{"formula": "GeBi2Te4", "case": "two-dimensional crystal", "xc": "DFT-PBE", "lowest zone-centre optic mode frequency (negative when imaginary) [cm-1]": 22.41}
{"formula": "orthorhombic perovskite ScLaO3", "case": "+1.5% [100] uniaxial strain", "xc": "DFT-PBEsol", "lowest zone-centre optic mode frequency (negative when imaginary) [cm-1]": 89.55}
{"formula": "trigonal Cu2MgS2Se", "sg": "P3m1, no. 156", "xc": "SevenNet-0 (machine-learned potential)", "lowest zone-centre optic mode frequency (negative when imaginary) [cm-1]": 41.28}
{"formula": "alpha-SnO", "case": "(001) plane strained biaxially by +1.6%", "xc": "revPBE+D3(BJ)", "lowest zone-centre optic mode frequency (negative when imaginary) [cm-1]": 103.2}
{"formula": "orthorhombic GaYSc2N4", "sg": "Pmmm, no. 47", "case": "constrained to the Sc2InGaN4 lattice", "xc": "DFT-r2SCAN", "lowest zone-centre optic mode frequency (negative when imaginary) [cm-1]": -28.50}
{"formula": "B4Sb3P", "sg": "P-43m", "xc": "PET-OMAD-S (machine-learned potential)", "lowest zone-centre optic mode frequency (negative when imaginary) [cm-1]": 121.0}
{"formula": "CdZnS2", "sg": "P-4m2", "case": "-4.5% biaxial strain in the (001) plane, other dimensions held", "xc": "DFT-PBE", "lowest zone-centre optic mode frequency (negative when imaginary) [cm-1]": 55.15, "direction-averaged optical dielectric constant": 6.055, "long-wavelength index of refraction (isotropic average)": 2.461}
{"formula": "trigonal In2Cu", "sg": "P-3m1, no. 164", "xc": "PET-MAD-S 1.6 (machine-learned potential)", "lowest zone-centre optic mode frequency (negative when imaginary) [cm-1]": 61.51}
{"formula": "trigonal Ni2Ir3Fe", "sg": "P3m1, no. 156", "xc": "PET-OMat-S (machine-learned potential)", "lowest zone-centre optic mode frequency (negative when imaginary) [cm-1]": 59.65}
{"formula": "ScMoC2", "sg": "P63/mmc", "xc": "PET-OMat-S (machine-learned potential)", "lowest zone-centre optic mode frequency (negative when imaginary) [cm-1]": 124.0}
{"formula": "C", "case": "sheet", "xc": "LCBOP (force field)", "lowest zone-centre optic mode frequency (negative when imaginary) [cm-1]": 820.6}
{"formula": "trigonal Cd2SeTe", "sg": "P3m1, no. 156", "case": "(0001) plane strained biaxially by -0.8%", "xc": "bond-order (force field)", "lowest zone-centre optic mode frequency (negative when imaginary) [cm-1]": 55.54}
{"formula": "trigonal BAlN2", "sg": "P3m1, no. 156", "xc": "PET-MAD-S 1.6 (machine-learned potential)", "lowest zone-centre optic mode frequency (negative when imaginary) [cm-1]": 171.4}
{"formula": "rhombohedral CdRb2Se2O6", "sg": "R-3m, no. 166", "xc": "DFT (LDA)", "lowest zone-centre optic mode frequency (negative when imaginary) [cm-1]": 47.57, "direction-averaged optical dielectric constant": 3.380, "long-wavelength index of refraction (isotropic average)": 1.839, "birefringence (ne − no)": -0.184}
{"formula": "orthorhombic NbTaP2", "sg": "Imm2, no. 44", "case": "(001) plane strained biaxially by +1%", "xc": "rev-vdW-DF2", "lowest zone-centre optic mode frequency (negative when imaginary) [cm-1]": 153.3}
{"formula": "Ta2ZnGe", "sg": "Pmmm", "xc": "DFT-PBE", "lowest zone-centre optic mode frequency (negative when imaginary) [cm-1]": -55.31}
{"formula": "1T-HfSe2", "case": "+3% biaxial (0001) strain at constant perpendicular cell length", "xc": "PET-OMat-S+D3(BJ) (machine-learned potential)", "lowest zone-centre optic mode frequency (negative when imaginary) [cm-1]": 82.57}
{"formula": "tetragonal Cu2Ag3Co", "sg": "P4mm, no. 99", "xc": "EAM (force field)", "lowest zone-centre optic mode frequency (negative when imaginary) [cm-1]": 69.26}
{"formula": "trigonal Mg2CaSb2", "sg": "P-3m1, no. 164", "case": "(10-10) plane strained biaxially by +1.2%", "xc": "DFT-PBEsol", "lowest zone-centre optic mode frequency (negative when imaginary) [cm-1]": 76.23, "direction-averaged optical dielectric constant": 10.68, "long-wavelength index of refraction (isotropic average)": 3.268}
{"formula": "orthorhombic VZrN", "sg": "Pmn2_1, no. 31", "xc": "MACE-MPA-0 (machine-learned potential)", "lowest zone-centre optic mode frequency (negative when imaginary) [cm-1]": 51.17}
{"formula": "rhombohedral AlGaAsSb", "sg": "R3m, no. 160", "case": "+2% biaxial (0001) strain at constant perpendicular cell length", "xc": "DFT-PBE", "lowest zone-centre optic mode frequency (negative when imaginary) [cm-1]": 57.62}
{"formula": "hexagonal WS2", "sg": "P6_3/mmc, no. 194", "case": "(0001) plane strained biaxially by +2%", "xc": "PBE+D3(BJ)", "lowest zone-centre optic mode frequency (negative when imaginary) [cm-1]": 28.88, "direction-averaged optical dielectric constant": 11.86, "long-wavelength index of refraction (isotropic average)": 3.443, "experiment": "unstrained WS2 (3R, R3m): electronic permittivity = 6.8 (along c, 77 K, derived from reflectance at 0.83 um, liquid-nitrogen temperature); unstrained WS2 (P63/mmc): refractive index = 3.75 (at 1550 nm, in the basal plane, spectroscopic ellipsometry)"}
{"formula": "nickeline (NiAs)", "xc": "DFT-PBE", "lowest zone-centre optic mode frequency (negative when imaginary) [cm-1]": 122.6}
{"formula": "orthorhombic SnGeO4", "sg": "Cmmm, no. 65", "xc": "DFT-PBE", "lowest zone-centre optic mode frequency (negative when imaginary) [cm-1]": 35.59}